Computed values

[r2SCAN meta-GGA] Ba₂Mg₄AlSn₃ [No. 115]: DOS within ~0.2 eV of EF = 0.332 states/eV per atom
[HSE06 hybrid DFT] TaPt₆Sn [No. 123], under biaxial strain of -3% in the (001) plane: DOS within ~0.2 eV of EF = 0.425 states/eV per atom
[r2SCAN meta-GGA] RuNiAl2 [P4/mmm]: DOS within ~0.2 eV of EF = 0.332 states/eV per atom, average electron speed at the Fermi level = 5.497 10⁵ m/s
[DFT (PBEsol)] HoAl2 [Fd-3m], +2.4% uniaxial strain along [001] (remark: not the ground state): DOS within ~0.2 eV of EF = 1.725 states/eV per atom, DOS spin polarization near EF = -61.55 %, maximum atom-resolved spin moment = 3.575 μ_B, elastic strain energy = -120.2 meV/atom, σ_uniaxial (tensile > 0) = 2.304 GPa [observed: unstrained HoAl2 (Fd-3m): ordered moment 8.6 μB (for Ho, polarized neutron diffraction)]